Calculated properties

## beta-yttrium disilicate (C2/m), biaxial ε$_∥$ = +2%, (001) plane
r2SCAN results
volume: 13.3 Å³/atom
measured: unstrained Y2Si2O7 (C2/m): volume 12.92 Å³/atom (280 K, diffraction)

## CdGa2 (I41/amd)
PBEsol results
volume: 19.8 Å³/atom

## indium gallium aluminum arsenide (In$_3$Ga$_3$AlAs$_7$) (R3m)
PBEsol results
volume: 25.0 Å³/atom

## Ti-Ta-Nb-Ru compound TiTaNbRu$_3$ (P3m1)
PBEsol results
volume: 15.1 Å³/atom